Calculated properties

With r²SCAN+rVV10, we obtain for Ni₅CuIn₂ intermetallic in R3̄m, no. 166 a cell volume per atom of 12.6 Å^3/atom.
With DFT (r2SCAN), we obtain for CVMo in P3̄m1, no. 164 (4/4 superlattice) a cell volume per atom of 11.7 Å^3/atom.
Calculations on Sc₄Ag₂MgCu intermetallic in Amm2, no. 38 (1/1 superlattice) with DFT (PBEsol) yield a cell volume per atom of 19.2 Å^3/atom.
Calculations on the iron nitride FeN₂ in Pnnm, no. 58 with hybrid DFT (HSE06) yield a cell volume per atom of 7.4 Å^3/atom.
Calculations on the magnesium phosphide MgP₂ in I4₁22, no. 98 with hybrid DFT (HSE06) yield a cell volume per atom of 21.4 Å^3/atom.
Calculations on RbKBa2P2 in P-4m2 (2 + 2 superlattice) with DFT (PBEsol) yield a cell volume per atom of 36.8 Å^3/atom.
With DFT (r2SCAN), we obtain for CsAg₂I₂Br in Cmcm, no. 63 a cell volume per atom of 39.8 Å^3/atom.
With mBEEF, we obtain for IrPb2 in Fm-3m a cell volume per atom of 23.6 Å^3/atom.
Calculations on the zirconium titanium silicide ZrTiSi in P4/nmm, no. 129 (1/1 superlattice) with PET-MAD-S 1.6 (machine-learned potential) yield a cell volume per atom of 17.9 Å^3/atom.
Calculations on PdRu in P-6m2 (1 + 1 superlattice) with hybrid DFT (HSE06) yield a cell volume per atom of 13.9 Å^3/atom.
Calculations on rock-salt InN with SCAN yield a cell volume per atom of 12.5 Å^3/atom. Experimentally, InN (P63mc) has a volume of 15.39 Å³/atom (diffraction).
With PET-OMat-S (machine-learned potential), we obtain for TiCr₂ intermetallic in Fd3̄m, no. 227 a cell volume per atom of 13.4 Å^3/atom. In experiments on TiCr2 (P63/mmc), the volume is 14.05 Å³/atom (diffraction).
Calculations on Hg3ZnSeSTe2 in P3m1 (1 + 1 superlattice) with DFT (PBEsol) yield a cell volume per atom of 29.2 Å^3/atom.
With DFT (PBEsol), we obtain for IrPtAl₂ intermetallic in R3̄m, no. 166 (2/2 superlattice) a cell volume per atom of 13.9 Å^3/atom.
With DFT (PBEsol), we obtain for MgTaPt₂ intermetallic in P4/mmm, no. 123 a cell volume per atom of 15.7 Å^3/atom.
Calculations on the gold manganese rhodium sulfide Au₂MnRhS₄ in P2, no. 3 (1/1 superlattice) with DFT (PBEsol) yield a cell volume per atom of 17.3 Å^3/atom.
With rVV10, we obtain for SiGeS₄ in P3̄m1, no. 164 (2/2 superlattice) a cell volume per atom of 19.5 Å^3/atom.
With DFT (PBEsol), we obtain for Sr₂AlInBi₄ intermetallic in Pmma, no. 51 (2/2 superlattice) a cell volume per atom of 29.2 Å^3/atom.
With DFT (PBEsol), we obtain for the barium copper gold arsenide Ba₄CuAuAs₂ in P4/nmm, no. 129 (2/2 superlattice) a cell volume per atom of 29.9 Å^3/atom.
Calculations on the molybdenum tungsten silicide Mo₃W₃Si₂ in R32, no. 155 (1/1 superlattice) with hybrid DFT (HSE06) yield a cell volume per atom of 14.6 Å^3/atom.
With MACE-MPA-0 (machine-learned potential), we obtain for PtAuAg₂ intermetallic in R3̄m, no. 166 (2/2 superlattice) a cell volume per atom of 17.1 Å^3/atom.
With SevenNet-0 (machine-learned potential), we obtain for Ti₅Cr intermetallic in P6̄2m, no. 189 (remark: doubtful: it relaxed to a cell whose proportions differ from the given one's by over 8%) a cell volume per atom of 16.3 Å^3/atom.
With PET-MAD-S 1.6 (machine-learned potential), we obtain for Ti₂Cu₃Ag₃ intermetallic in Pmm2, no. 25 (1/1 superlattice) a cell volume per atom of 14.9 Å^3/atom.
Calculations on V₆RhGa intermetallic in Pm3̄, no. 200 with DFT (r2SCAN) yield a cell volume per atom of 13.4 Å^3/atom.